DFT results

[r2SCAN] VNb2CN2 (P-6m2), Sb substituting for V, 1 in 4: cell parameter a = 2.965 Å, c = 8.466 Å, average distance from the dopant site to its 6 nearest neighbors = 2.281 Å, change in cell volume per atom = 3.945 %
[PBEsol] cadmium telluride (CdTe), Ga dopant on a Cd site, 1 in 16: cell parameter a = 6.498 Å, average distance from the dopant site to its 4 nearest neighbors = 2.776 Å, change in cell volume per atom = 0.036 %
[LDA] Ni-Al-Bi compound Ni2AlBi (Pmn21): cell parameter a = 3.937 Å, cell parameter along the b axis = 5.981 Å, c = 5.088 Å, volumetric mass density = 9.795 g/cm3, average nearest-neighbor distance = 2.465 Å, mean Bi–neighbor distance (15 nearest neighbors) = 3.054 Å
[PBEsol] O3-LiMoO2: cell parameter a = 2.756 Å, c = 16.02 Å, volumetric mass density = 6.376 g/cm3, average nearest-neighbor distance = 2.062 Å, min. internuclear distance = 2.046 Å; vs lab value: a = 2.866, c = 15.474 Å (neutron powder diffraction)
[r2SCAN+rVV10] chromium trioxide (CrO3) (Ama2): cell parameter a = 5.684 Å, cell parameter along the b axis = 8.255 Å, c = 4.682 Å; vs lab value: a = 5.743, b = 8.557, c = 4.789 Å (diffraction, on the paper's own axes)
[PBE] hafnium germanate (HfGeO4) (I41/a), Nb dopant on a Hf site, 1 in 4: cell parameter a = 4.901 Å, c = 10.54 Å, average distance from the dopant site to its 8 nearest neighbors = 2.188 Å, change in cell volume per atom = -0.902 %
[PBE] γ′-Fe4N (Pm-3m): cell parameter a = 3.792 Å, volumetric mass density = 7.227 g/cm3, average nearest-neighbor distance = 2.053 Å, mean N–neighbor distance (6 nearest neighbors) = 1.896 Å; vs lab value: a = 3.803 Å (cubic), density = 7.21 g/cm³ (roaldite, γ')
[PBE+D3(BJ)] TaMoS4 (tantalum molybdenum sulfide) (Pm): cell parameter a = 5.610 Å, cell parameter along the b axis = 3.234 Å, c = 6.170 Å, volumetric mass density = 6.314 g/cm3, average nearest-neighbor distance = 2.422 Å, mean Mo–neighbor distance (6 nearest neighbors) = 2.418 Å
[r2SCAN] Ag-In compound Ag2In3 (P-3m1): cell parameter a = 4.733 Å, c = 5.909 Å, volumetric mass density = 8.115 g/cm3, average nearest-neighbor distance = 2.868 Å, min. internuclear distance = 2.861 Å
[PBE] Co-Pt-Al compound Co3Pt2Al (P2/m), Zn dopant on a Pt site (site 1 of 3), 12.5% Zn: cell parameter a = 5.818 Å, cell parameter along the b axis = 3.739 Å, c = 7.448 Å, average distance from the dopant site to its 12 nearest neighbors = 2.610 Å, change in cell volume per atom = -0.983 %
[PBE] MgZn2O3 (magnesium zinc oxide) (P3m1), Ga dopant on a Zn site (site 3 of 4), 1 in 12: cell parameter a = 3.299 Å, c = 15.79 Å, average distance from the dopant site to its 4 nearest neighbors = 1.916 Å, change in cell volume per atom = 0.603 %
[PBE] InAlP2 (indium aluminum phosphide) (P-4m2), Pb dopant on an In site, 1 in 8: cell parameter a = 4.056 Å, c = 5.777 Å, average distance from the dopant site to its 4 nearest neighbors = 2.715 Å, change in cell volume per atom = 1.361 %
[r2SCAN+D3(BJ)] 1T'-molybdenum ditelluride, Bi dopant on a Te site (site 2 of 4), 6.25% Bi: cell parameter a = 6.347 Å, cell parameter along the b axis = 3.498 Å, c = 13.73 Å, average distance from the dopant site to its 3 nearest neighbors = 2.831 Å, change in cell volume per atom = -1.126 %
[PBE] Ru-Ni-Al compound RuNiAl2 (P4/mmm): cell parameter a = 3.002 Å, c = 5.725 Å
[PBEsol] Ag-Cu-Al compound AgCuAl3 (P3m1): cell parameter a = 4.216 Å, c = 5.191 Å, volumetric mass density = 5.245 g/cm3, average nearest-neighbor distance = 2.505 Å, min. internuclear distance = 2.466 Å
[r2SCAN+rVV10] Sn2BiNbO6 (tin bismuth niobium oxide) (R3): cell parameter a = 5.551 Å, c = 19.71 Å, volumetric mass density = 6.017 g/cm3, average nearest-neighbor distance = 2.063 Å, mean interlayer d-spacing = 6.572 Å
[PBE] HfNi2Si2 (I4/mmm): cell parameter a = 3.753 Å, c = 9.688 Å, volumetric mass density = 8.569 g/cm3, average nearest-neighbor distance = 2.391 Å, min. internuclear distance = 2.266 Å
[r2SCAN] BaSnZr2O6 (barium tin zirconium oxide) (Pmm2): cell parameter a = 4.170 Å, cell parameter along the b axis = 8.353 Å, c = 4.238 Å
[PBE] In4Sb3As (P-43m): cell parameter a = 6.527 Å, volumetric mass density = 5.371 g/cm3, average nearest-neighbor distance = 2.779 Å, mean Sb–neighbor distance (4 nearest neighbors) = 2.860 Å
[PBE] zircon-type yttrium arsenate (I41/amd): cell parameter a = 7.150 Å, c = 6.360 Å, volumetric mass density = 4.654 g/cm3, average nearest-neighbor distance = 1.820 Å, mean As–neighbor distance (4 nearest neighbors) = 1.720 Å; vs lab value: a = 7.039, c = 6.272 Å (chernovite, single crystal), density = 4.85 g/cm³ (chernovite (zircon type))
[r2SCAN] Cd3SSe2 (Immm): cell parameter a = 3.968 Å, cell parameter along the b axis = 5.619 Å, c = 11.91 Å, volumetric mass density = 6.592 g/cm3, average nearest-neighbor distance = 2.776 Å, min. internuclear distance = 2.741 Å
[PBE] ScV2N2Br (P-6m2), Se substituting for Br, 1 in 4: cell parameter a = 3.123 Å, c = 9.343 Å, average distance from the dopant site to its 2 nearest neighbors = 2.327 Å, change in cell volume per atom = -0.372 %
[r2SCAN] SnGeSiN4 (Imma), Sb dopant on a Ge site, 1 in 4: cell parameter a = 5.888 Å, cell parameter along the b axis = 6.073 Å, c = 8.415 Å, average distance from the dopant site to its 6 nearest neighbors = 2.096 Å, change in cell volume per atom = 3.239 %
[PBEsol] Cs2ClBr (P4/mmm), under +1.2% of biaxial strain in the (001) plane: cell parameter a = 4.203 Å, c = 8.262 Å